First-principles data

When Ba2Mo2NO5 (P4/mmm) is calculated with HSE06 hybrid DFT, the volume is 13 A^3/atom.
When C$_{20}$H$_{14}$F$_4$O$_4$ (P$\bar{1}$, no. 2) (pressure: 2 GPa) is calculated with HSE06+D3(BJ), the volume is 9 A^3/atom. Experiment gives C20H14F4O4 (P-1) at ambient pressure a volume of 10.56 Å³/atom (203 K, diffraction).